Calculated properties

## tetragonal RbAg2CuS2 (I4/mmm), same cell size and shape as RbNa2CuS2
DFT-r2SCAN results
computed lowest direct band-gap energy E_dir: 1.303 eV

## orthorhombic HfZrCo2Zn (Imm2), +1.5% [010] uniaxial strain
MACE-MPA-0 (machine-learned potential) results
minimum optical phonon frequency ω_min at the Γ point (imaginary modes negative): 104.7 1/cm

## tetragonal Hf3CuZn2 (P4/mmm)
WC results
near-Fermi-level density of states (DOS, window half-width ≈ 0.2 eV): 0.901 states/eV per atom

## TiNbMoAl (P4mm)
optB88-vdW results
atomic volume: 17 Å³ per atom

## KInSi (P-6m2)
PET-MAD-S 1.6 (machine-learned potential) results
atomic volume: 31 Å³ per atom

## cubic Pt3Ga (Pm-3m), same cell size and shape as Pt3Pb
DFT-PBEsol results
minimum optical phonon frequency ω_min at the Γ point (imaginary modes negative): 43.54 1/cm

## rhombohedral VTaC2 (R-3m), same cell size and shape as HfTaC2
r2SCAN+SOC results
near-Fermi-level density of states (DOS, window half-width ≈ 0.2 eV): 0.497 states/eV per atom
⟨vF⟩: 4.078 10⁵ m/s

## rhombohedral BaPbTe2 (R3m)
DFT (LDA) results
formation energy from the elements: -1.0 eV atom⁻¹

## monoclinic Sn4GeSi3 (Cm)
DFT-HSE06 results
directional harmonic mean hole mass ⟨1/mh*⟩⁻¹: 0.096 m0
formation energy referenced to the Cm phases of Ge5Si3 and Sn5Si3: 8.371 meV/atom

## orthorhombic Cu3TaSe2Te2 (Cmm2)
PET-OMAD-S (machine-learned potential) results
atomic volume: 24 Å³ per atom

## orthorhombic AgCu2PS4 (Pmn21), (001) in-plane biaxial strain of +1.6%, no out-of-plane cell relaxation
B3PW91 results
computed lowest direct band-gap energy E_dir: 2.809 eV

## orthorhombic ZrSi2CGe2 (Imm2)
DFT-r2SCAN results
longest Ge bond length in the first coordination shell: 2.464 Å

## orthorhombic Zr3Sn (Cmcm)
DFT-HSE06 results
atomic volume: 22 Å³ per atom
lab value: Zr3Sn (Pm-3n): volume 22.31 Å³/atom (diffraction)

## monoclinic GaOCl (P21/m)
r2SCAN+D3(BJ) results
remark: without LO-TO splitting
highest optical phonon frequency at Γ: 708 1/cm

## cubic BaMg3Se4 (Pm-3m)
DFT-PBEsol results
formation energy from the elements: -1.2 eV atom⁻¹

## tetragonal K2BeGeTe4 (I-4), (001) in-plane biaxial strain of +3%, no out-of-plane cell relaxation
DFT-r2SCAN results
static dielectric constant ε0: 14